Simulation summary

| Crystal | Space group | Case | Method | Remark | Result | measured |
|---|---|---|---|---|---|---|
| NbCo$_{3}$ | P6$_{3}$mc | - | DFT (r2SCAN) | - | E$_{form}$ -0.03 eV/atom | NbCo3 (phase not stated): formation enthalpy = -14.1 kcal/mol (298 K) |
| antifluorite K$_{2}$S | - | - | r²SCAN+D4 | - | volume per atom 33.5 Å3/atom | volume = 33.65 Å³/atom (diffraction) |
| Ca5(PO4)3F | P63/m | - | DFT (LDA) | - | calculated smallest direct band-gap energy E$_{g}$,dir 5.83 eV | - |
| rock-salt KCl | Fm-3m | - | HSE06+D3 | - | polycrystalline shear modulus G 10.9 GPa; isotropic Young's modulus 27.9 GPa; polycrystalline Poisson's ratio ν 0.279; single-crystal elastic constant C11 53.0 GPa; single-crystal elastic constant C12 5.1 GPa; single-crystal elastic constant C13 5.1 GPa | shear modulus = 9.3 GPa, Young's modulus = 24 GPa (single crystal, 298 K, forged), Poisson's ratio = 0.278 (rock salt, 295 K, Hill average from single-crystal elastic constants, ultrasonic pulse), C11 = 39.8 GPa (rock-salt, single crystal, 293 K), C12 = 7.11 GPa (cubic, single crystal, 298 K) |
| chalcopyrite ZnSnP2 | I-42d | - | r²SCAN+D4 | - | low-frequency dielectric constant 12.7 | static permittivity = 10 (chalcopyrite, 300 K) |
| Ba$_{2}$YCu$_{4}$O$_{8}$ | Cmmm | - | PBE0 | - | E$_{form}$ -1.72 eV/atom | - |
| MgCr2O4 | Fd-3m | - | LAK | in its own antiferromagnetic order | magnetization M 0.00 μB/atom | - |
| Rb$_{3}$Nb$_{2}$AsSe$_{11}$ | Cc | at the r2SCAN+rVV10 geometry | DD-RSH-CAM with spin-orbit coupling | - | calculated smallest direct band-gap energy E$_{g}$,dir 2.35 eV | - |
| HfAg | P4/nmm | - | BLYP | - | volume per atom 20.6 Å3/atom | - |
| Fe$_{2}$SiO$_{4}$ | Pnma | - | HSEsol | - | E$_{form}$ -2.20 eV/atom | formation enthalpy = -343.7 kcal/mol, or -2.129 eV/atom (298 K) |
| fcc Cu | - | - | r²SCANh | - | bulk modulus 155 GPa | bulk modulus = 137.8 GPa |
| bixbyite-type Tm$_{2}$S$_{3}$ | - | single point on the r2SCAN geometry | PBE0 | 4f levels left out | calculated smallest direct band-gap energy E$_{g}$,dir 3.89 eV | - |
| Tm2CdS4 | Fd-3m | - | LAK | 4f levels left out | calculated band gap 1.98 eV | band gap = 2.4 eV (spinel) |
| RhSi | P21/c | - | vdW-DF-cx | - | volume per atom 13.1 Å3/atom | volume = 13.04 Å³/atom (diffraction) |
| Lu | P63/mmc | - | DFT (r2SCAN) | - | sound velocity, longitudinal 3.13 km s⁻¹; speed of sound (shear) 1.92 km s⁻¹; T$_{D}$ 204 K | longitudinal speed of sound = 2.765 km/s (293 K), transverse speed of sound = 1.574 km/s (293 K), Debye temperature = 184 K (from ultrasonic elastic constants) |
| V5Ge3 | I4/mcm | - | r²SCAN-L | - | magnetization M 0.00 μB/atom | - |